First-principles data

Experiment gives Nb3Sn (Pm-3n) a = 5.287 Å (explosively synthesised, disordered, traces of unreacted elements). At the revPBE+D3 level, A15 Nb3Sn (Pm-3n) shows a cell parameter a of 5.221 Å.
In the lab, KV4O10 (Cmcm) shows a = 3.678, b = 11.612, c = 18.633 Å (diffraction, on the paper's own axes). At the revPBE level, KV4O10 (Cmcm) (remark: it relaxed far from the starting structure) shows a cell parameter a of 3.661 Å, a b of 11.451 Å and a unit cell dimension c of 24.814 Å.
As measured, Sr2Bi2O5 (Pnma) has a = 14.307 Å (powder XRD, on the paper's own axes). According to PBEsol, Sr2Bi2O5 (Pnma) has a cell parameter a of 14.269 Å and a b of 6.148 Å.
Experimentally, GeP (C2/m) has a = 15.14, b = 3.638, c = 9.19 Å (on the paper's own axes). At the PBE level, monoclinic GeP shows a cell parameter a of 17.157 Å, a b of 3.659 Å, a unit cell dimension c of 9.933 Å and a beta of 109.43 °.
As measured, BaZn2As2 (Pnma) has a = 10.01, b = 4.246, c = 10.91 Å (diffraction, on the paper's own axes). According to AM05, alpha-BaZn2As2 has a cell parameter a of 9.910 Å, a b of 4.221 Å and a unit cell dimension c of 10.780 Å.
Experiment gives BaTiO3 (Pm-3m) a = 4.01 Å (cubic perovskite, just above 120 C). According to r2SCAN, cubic BaTiO3 (Pm-3m) has a cell parameter a of 4.006 Å.
Measurements on ThRh3 (Pm-3m) find a = 4.146 Å (diffraction). At the LAK level, ThRh3 (Pm-3m) shows a cell parameter a of 4.179 Å.
At the HSE06+D3 level, CsInCl3 (I4/m) shows a cell parameter a of 16.860 Å and a unit cell dimension c of 10.977 Å.
Measurements on Tc (P63/mmc) find a = 2.738, c = 4.394 Å (hP2, 298 K). At the revPBE+D3 level, hcp Tc shows a cell parameter a of 2.718 Å and a unit cell dimension c of 4.350 Å.
Experiment gives CdS (F-43m) a = 5.832 Å (X-ray diffraction). At the OFR2 level, zinc-blende CdS (F-43m) shows a cell parameter a of 5.836 Å.
As measured, Y3Al5O12 (Ia-3d) has a = 12.002 Å (garnet). At the SCAN level, Y3Al5O12 garnet shows a cell parameter a of 11.990 Å.
In experiments on TlHgCl3 (Pnma), a = 9.16, b = 4.355, c = 14.04 Å (powder X-ray diffraction, on the paper's own axes). According to BEEF-vdW, TlHgCl3 (Pnma) has a cell parameter a of 10.115 Å, a b of 4.591 Å and a unit cell dimension c of 14.444 Å.
In the lab, Co (P63/mmc) shows a = 2.51 Å (hexagonal). At the BEEF-vdW level, hcp Co (P63/mmc) shows a cell parameter a of 2.511 Å and a unit cell dimension c of 4.058 Å.
Experimentally, BPO4 (I-4) has a = 4.33 Å (powder, X-ray diffraction). According to PBE, cristobalite-type BPO4 (I-4) has a cell parameter a of 4.428 Å and a unit cell dimension c of 6.705 Å.
Experimentally, Rb(H2SeO3)(HSeO3) (P212121) has a = 5.899, b = 6.243, c = 17.909 Å (diffraction, on the paper's own axes). At the LAK level, Rb(H2SeO3)(HSeO3) (P2_12_12_1) shows a cell parameter a of 5.907 Å, a b of 6.279 Å and a unit cell dimension c of 17.751 Å.
Measurements on LaIr3 (R-3m) find a = 5.32, c = 26.34 Å (rhombohedral PuNi3 type, hexagonal setting, diffraction). At the r2SCAN level, LaIr3 (R-3m) shows a cell parameter a of 5.391 Å and a unit cell dimension c of 26.597 Å.
In experiments on Nd3Ni13B2 (P6/mmm), a = 5.023 Å (298 K). At the PBEsol level, Nd3Ni13B2 (P6/mmm) shows a cell parameter a of 4.958 Å and a unit cell dimension c of 10.796 Å.
In the lab, Sc (P63/mmc) shows a = 3.308, c = 5.265 Å (hexagonal). At the SCAN level, hcp Sc (P63/mmc) shows a cell parameter a of 3.280 Å and a unit cell dimension c of 5.345 Å.
In the lab, La3LuSe6 (Pnnm) shows a = 14.62, b = 17.574, c = 4.154 Å (193 K, diffraction, on the paper's own axes). According to PBEsol, La3LuSe6 (Pnnm) has a cell parameter a of 14.527 Å, a b of 17.464 Å and a unit cell dimension c of 4.132 Å.
As measured, Ni2Mo3O8 (P63mc) has a = 5.757, c = 9.88 Å (300 K, powder diffraction). According to rVV10, Ni2Mo3O8 (P6_3mc) has a cell parameter a of 5.813 Å and a unit cell dimension c of 9.975 Å.
Experiment gives Mo2N (I41/amd) a = 4.21, c = 8.06 Å (tetragonal). At the MS2 level, β-Mo2N shows a cell parameter a of 4.235 Å and a unit cell dimension c of 7.929 Å.
At the optB86b-vdW level, Bi3O4Cl (C2/c) shows a cell parameter a of 19.252 Å, a b of 5.690 Å, a unit cell dimension c of 5.697 Å and a beta of 107.01 °.
Experimentally, CuS (P63/mmc) has a = 3.796, c = 16.382 Å (covellite). At the revTPSS level, covellite CuS shows a cell parameter a of 3.774 Å and a unit cell dimension c of 16.274 Å.
In experiments on Cr3C2 (Pnma), a = 5.53 Å (oP20, on the paper's own axes). According to r²SCANh, tongbaite (Cr3C2) has a cell parameter a of 5.636 Å, a b of 2.787 Å and a unit cell dimension c of 11.662 Å.